MoAu2 (space group P6/mmm, #191) / r²SCAN / largest atomic moment: 1.79 μB / magnetisation: 0.00 T / size of the spin polarisation at Fermi level: 0.0 % / lead of parallel spins over the best other order: -99.5 meV per magnetic atom
Li2CuCoO4 (space group P2/m, #10) / r2SCAN+U / largest atomic moment: 1.00 μB / magnetisation: 0.00 T / lead of parallel spins over the best other order: -25 meV per magnetic atom
gamma-MnO2 (space group C2/m) / r²SCAN (remark: the magnetic order is undecided) / largest atomic moment: 2.47 μB / magnetisation: 0.40 T / lead of parallel spins over the best other order: -50 meV per magnetic atom [experimental value: MnO2 (P42/mnm): ordered moment = 2.34 μB (for Mn)]
NpRh3 (space group Pm-3m, #221) / r²SCAN / largest atomic moment: 2.74 μB / magnetisation: 0.00 T / size of the spin polarisation at Fermi level: 0.0 % / lead of parallel spins over the best other order: -174 meV per magnetic atom
Ca2Lu5As5 (space group I4/mmm, #139) / r²SCAN / largest atomic moment: 0.03 μB / magnetisation: 0.02 T / size of the spin polarisation at Fermi level: 55 %
BaLaCrS4 (space group I4mm, #107) / r2SCAN+rVV10 / largest atomic moment: 2.61 μB / magnetisation: 0.00 T / lead of parallel spins over the best other order: -41 meV per magnetic atom
Cr2B3 (space group Cmcm, #63) / r²SCAN / largest atomic moment: 1.62 μB / magnetisation: 0.00 T / size of the spin polarisation at Fermi level: 0.0 %
NiTi2S4 (space group C2/m) / r²SCAN / largest atomic moment: 0.85 μB / magnetisation: 0.02 T / size of the spin polarisation at Fermi level: 55 %
Ca2NiHg (space group Fm-3m) / r²SCAN / largest atomic moment: 0.39 μB / magnetisation: 0.00 T / size of the spin polarisation at Fermi level: 0.0 % / lead of parallel spins over the best other order: -5 meV per magnetic atom
LaCrF6 (space group R-3, #148) / r²SCAN (remark: the magnetic order is undecided) / largest atomic moment: 2.38 μB / magnetisation: 0.37 T / lead of parallel spins over the best other order: 0.0 meV per magnetic atom
CoTh2N3 (space group Immm, #71) / r²SCAN / largest atomic moment: 0.39 μB / magnetisation: 0.00 T / size of the spin polarisation at Fermi level: 0.0 % / lead of parallel spins over the best other order: -7 meV per magnetic atom
Mn3GaH (space group P4mm, #99) / r²SCAN / largest atomic moment: 2.79 μB / magnetisation: 0.00 T / size of the spin polarisation at Fermi level: 0.0 % / lead of parallel spins over the best other order: -40 meV per magnetic atom
Y2TcH6 (space group Fm-3m, #225) / r²SCAN (remark: the magnetic order is undecided) / largest atomic moment: 0.08 μB / magnetisation: 0.07 T / size of the spin polarisation at Fermi level: 31 % / lead of parallel spins over the best other order: 2 meV per magnetic atom
CsMnI3 (space group P6_3/mmc, #194) / r2SCAN+U / largest atomic moment: 4.62 μB / magnetisation: 0.00 T / lead of parallel spins over the best other order: -18 meV per magnetic atom [experimental value: ordered moment = 3.7 μB (powder, for Mn, neutron diffraction)]
Er2MgZr (space group Fm-3m, #225) / r²SCAN (remark: 4f moments left out) / largest atomic moment: 1.27 μB / magnetisation: 0.00 T / size of the spin polarisation at Fermi level: 0.0 % / lead of parallel spins over the best other order: -25 meV per magnetic atom
CrS (space group P4_2/mmc, #131) / r²SCAN / largest atomic moment: 3.31 μB / magnetisation: 0.00 T / lead of parallel spins over the best other order: -28 meV per magnetic atom [experimental value: CrS (C2/c): ordered moment = 3.4 μB (for Cr, 77 K)]
VCrSi4 (space group F222) / r²SCAN / largest atomic moment: 0.92 μB / magnetisation: 0.16 T / size of the spin polarisation at Fermi level: 100 % / lead of parallel spins over the best other order: 41 meV per magnetic atom
RhO2 (space group Pa-3, #205) / r²SCAN / largest atomic moment: 0.34 μB / magnetisation: 0.33 T / size of the spin polarisation at Fermi level: 30 % / lead of parallel spins over the best other order: 30 meV per magnetic atom
ThFe2C2 (space group I4/mmm) / r²SCAN (remark: the magnetic order is undecided) / largest atomic moment: 0.26 μB / magnetisation: 0.00 T / size of the spin polarisation at Fermi level: 0.0 % / lead of parallel spins over the best other order: -0.4 meV per magnetic atom
KLi2CuF5 (space group Amm2) / r²SCAN / largest atomic moment: 0.71 μB / magnetisation: 0.00 T / lead of parallel spins over the best other order: -78 meV per magnetic atom
LaCoH3 (space group Pm-3m) / r²SCAN / largest atomic moment: 1.23 μB / magnetisation: 0.00 T / size of the spin polarisation at Fermi level: 0.0 % / lead of parallel spins over the best other order: -177.6 meV per magnetic atom
Na2ZnCoF6 (space group C2/m) / r2SCAN+U (remark: the magnetic order is undecided) / largest atomic moment: 2.64 μB / magnetisation: 0.31 T / lead of parallel spins over the best other order: 0.0 meV per magnetic atom
SrTc2Si2 (space group I4/mmm, #139) / r²SCAN / largest atomic moment: 0.77 μB / magnetisation: 0.00 T / size of the spin polarisation at Fermi level: 0.0 % / lead of parallel spins over the best other order: -9.3 meV per magnetic atom
Mg2Ti3B2O4 (space group R-3m, #166) / HSE / largest atomic moment: 1.14 μB / magnetisation: 0.00 T
BaMnGe (space group P4/nmm, #129) / r2SCAN+rVV10 / largest atomic moment: 4.06 μB / magnetisation: 0.00 T / size of the spin polarisation at Fermi level: 0.0 % / lead of parallel spins over the best other order: -223.1 meV per magnetic atom [experimental value: ordered moment = 3.7 μB (for Mn, by neutron diffraction)]
Li6NiCo2O6F3 (space group P-1) / r2SCAN+U / largest atomic moment: 0.97 μB / magnetisation: 0.00 T / lead of parallel spins over the best other order: -5 meV per magnetic atom
Li3VO3 (space group R3m) / r²SCAN / largest atomic moment: 1.45 μB / magnetisation: 0.00 T
LiCaFeN2 (space group P2_1/c, #14) / r²SCAN / largest atomic moment: 3.11 μB / magnetisation: 0.00 T / lead of parallel spins over the best other order: -626 meV per magnetic atom
LiNiZrN2 (space group P3m1, #156) / r²SCAN / largest atomic moment: 0.84 μB / magnetisation: 0.00 T / size of the spin polarisation at Fermi level: 0.0 % / lead of parallel spins over the best other order: -1 meV per magnetic atom
VPd2 (space group Immm) / r²SCAN / largest atomic moment: 1.56 μB / magnetisation: 0.00 T / size of the spin polarisation at Fermi level: 0.0 % / lead of parallel spins over the best other order: -119 meV per magnetic atom
AgTcO3 (space group Pm-3m) / r²SCAN / largest atomic moment: 0.74 μB / magnetisation: 0.00 T / size of the spin polarisation at Fermi level: 0.0 % / lead of parallel spins over the best other order: -49 meV per magnetic atom
NaZnNi2O4 (space group C2/m, #12) / r²SCAN (remark: the magnetic order is undecided) / largest atomic moment: 1.58 μB / magnetisation: 0.15 T / lead of parallel spins over the best other order: -75 meV per magnetic atom